First-principles data

When Y substituting for La in tetragonal LaC2 in I4/mmm (1 in 8) is calculated with PBE, the a-axis length is 3.917 Å, the lattice parameter c is 6.527 Å, the avg. dopant–NN distance (10 neighbors) is 2.725 Å and the ΔV/V (per-atom volumes) is -2.279 %. We ran r2SCAN on an O<sub>N</sub> center in LiCa<sub>3</sub>MgB<sub>3</sub>N<sub>6</sub> in R-3m (1 in every 12 substituted) and found that its a-axis length is 9.992 Å, its lattice parameter c is 5.888 Å, its mean dopant–nearest-neighbour distance is 1.350 Å and its ΔV/V (per-atom volumes) is 0.362 %. When a Pd<sub>Ir</sub> center (next to 8 Ir and 4 Li) in LiIr<sub>3</sub> in Imm2 (16.7% Pd-doped) is calculated with PBEsol, the a-axis length is 2.668 Å, the lattice parameter b is 8.691 Å, the lattice parameter c is 4.655 Å, the avg. dopant–NN distance (12 neighbors) is 2.669 Å and the ΔV/V (per-atom volumes) is 0.160 %. When a Hg<sub>In</sub> center in ordered In<sub>0.5</sub>Ga<sub>0.5</sub>As<sub>0.5</sub>Sb<sub>0.5</sub> in R3m (1 in every 7 substituted) is calculated with PBE, the a-axis length is 4.376 Å, the lattice parameter c is 21.59 Å, the avg. dopant–NN distance (4 neighbors) is 2.716 Å and the ΔV/V (per-atom volumes) is -0.160 %. We ran PBEsol on TiO<sub>2</sub>(B) and found that its a-axis length is 12.19 Å, its lattice parameter b is 3.739 Å, its lattice parameter c is 6.540 Å, its theoretical density is 3.722 g/cm³, its mean nearest-neighbour (NN) spacing is 1.854 Å and its conventional-cell β is 107.0 deg. In experiments on it, a = 12.197, b = 3.754, c = 6.535 Å (on the paper's own axes) and the density is 3.73 g/cm³ (TiO2(B), monoclinic). When a P<sub>Se</sub> center (site 2 of 2) in TlGaTeSe in Ama2 (1 in every 8 substituted) is calculated with r2SCAN, the a-axis length is 6.670 Å, the lattice parameter b is 11.73 Å, the lattice parameter c is 11.80 Å, the avg. dopant–NN distance (2 neighbors) is 2.366 Å and the ΔV/V (per-atom volumes) is -1.778 %. We ran r2SCAN on Sr in Im-3m and found that its a-axis length is 4.807 Å, its theoretical density is 2.620 g/cm³, its mean nearest-neighbour (NN) spacing is 4.163 Å and its smallest interatomic separation is 4.163 Å. Measurements on it find a = 4.85 Å (γ, bcc, high-temperature phase, stable above 813 K) and a density of 2.52 g/cm³ (γ, bcc, high-temperature phase, actual measurement temperature unclear). When Pb substituting for In (site 2 of 4) in In4Ga3AlN8 in Cm (1 in 8) is calculated with PBEsol, the a-axis length is 12.38 Å, the lattice parameter b is 3.343 Å, the lattice parameter c is 11.71 Å, the avg. dopant–NN distance (4 neighbors) is 2.254 Å and the ΔV/V (per-atom volumes) is 1.409 %.